First-principles data

CaNiCo2O6 (Pnma) | r2SCAN+rVV10 | volume 10 Å³/atom
ScInTeSe (R3m) | r2SCAN | volume 28 Å³/atom
Hg2In4O2S5Cl2 (Pm) | r2SCAN+rVV10 | volume 23 Å³/atom
HoIr3B2 (P6/mmm) | r2SCAN | volume 13 Å³/atom
LaAcO2Te (I4mm) | r2SCAN+rVV10 | volume 23 Å³/atom
Be3Sn2P4Se (P1) | r2SCAN | volume 19 Å³/atom
BeMoO4 (I-4) | r2SCAN+U | volume 19 Å³/atom
Tb3YN2 (P6_3/mmc) | r2SCAN | volume 21 Å³/atom
TiNbO3N (C2/m) | r2SCAN+U | volume 12 Å³/atom
CsGeH3 (R3m) | r2SCAN+rVV10 | volume 19 Å³/atom
HoOCl (P4/nmm) | r2SCAN | volume 17 Å³/atom; vs experiment: volume 16.68 Å³/atom (diffraction)
Sc7TiNb2N10 (R-3m) | r2SCAN | volume 11 Å³/atom
AlV3O6F2 (Pmmn) | r2SCAN+U | volume 10 Å³/atom
In3AsS2 (Immm) | r2SCAN | volume 22 Å³/atom
BaAu2SiSe4 (I222) | r2SCAN+rVV10 | volume 27 Å³/atom
TiTaIrPtGe2 (Pmc2_1) | HSE06 | volume 15 Å³/atom